Calculated properties

SnZnCu₂SeS₃ [P1] by r²SCAN → formation energy from the elements -0.55 eV per atom
Ba6Sc2Ga4O15 [P2/c] by G0W0 from r2SCAN (with r2SCAN's spin-orbit coupling added) → calculated direct bandgap Eg,dir (G0W0 with SOC) 5.74 eV, calculated difference between the direct and fundamental band gaps (G0W0+SOC) 0.00 eV
CuAsTe [Pnma] by r2SCAN+rVV10 → crystallographic density Dx 6.06 g cm⁻³, E_hull (compound itself excluded from the hull) -1 meV/atom, cohesive energy of the solid 3.28 eV per atom, D(EF) 0.18 per eV per atom
AlPO₄ [P2₁] by diffusion Monte Carlo on cohesion (with LDA's fixed nodes, against r2SCAN) → DMC correction to the cohesive energy -0.01 eV per atom
Sr3Sb2O6 [P-1] by r²SCAN → magnetization M 0.00 μB per atom
Sn₄V₆YSb₂ [P6/mmm], NSP calculation by r²SCAN → bulk modulus K 131 GPa
Al₂ZnGeN₄ [I-42m] by AFQMC on cohesion (with the RPA's size correction) → AFQMC cohesive energy 4.976 eV per atom, proportion of the cohesion energy arising from correlation effects 41 %
CsCl-type GaIr [Pm-3m] by r²SCAN → formation energy from the elements -0.43 eV per atom [measured: formation enthalpy = -86.6 kJ/mol (give or take 0.019, by direct synthesis calorimetry)]
TlKSiSe₃ [C2/m] by r²SCAN → formation energy from the elements -0.86 eV per atom
SnCdCs₂Te₄ [I-42m] by r2SCAN+rVV10 → crystallographic density Dx 5.39 g cm⁻³, E_hull (compound itself excluded from the hull) -26 meV/atom, cohesive energy of the solid 2.87 eV per atom
ScFeP [Pnma] by r²SCAN → largest local moment 2.44 Bohr magnetons, saturation magnetization 0.54 T, modulus of the electron spin polarization P(EF) 69 %, E(lowest non-FM order) − E(FM) 48 meV per magnetic atom
Pt₅Co₃ [Cmmm] by r²SCAN → magnetization M 1.03 μB per atom
Sn₇Mn₄Tm₄ [I4/mmm] by r2SCAN+DMFT at 600 K with a fixed double counting (remark: 4f levels left out; 4f moments left out) → magnetic-ion character at the poorer band edge in DMFT, set to 0 if gapless or if a wide band determines the gap 0.00 %, average long-lived magnetic moment of the Mn atoms from DMFT 3.22 Bohr magnetons
chalcopyrite SnCdP₂ (001) by r2SCAN+rVV10 → specific surface energy 0.85 J/m2
Fe₂(C₂O₄)(HPO₄)₂·2H₂O [P-1] by r2SCAN+U+rVV10 → crystallographic density Dx 2.70 g cm⁻³, E_hull (compound itself excluded from the hull) 31 meV/atom
Co₃FeMn₄ [Immm] by r²SCAN → bulk modulus K 150 GPa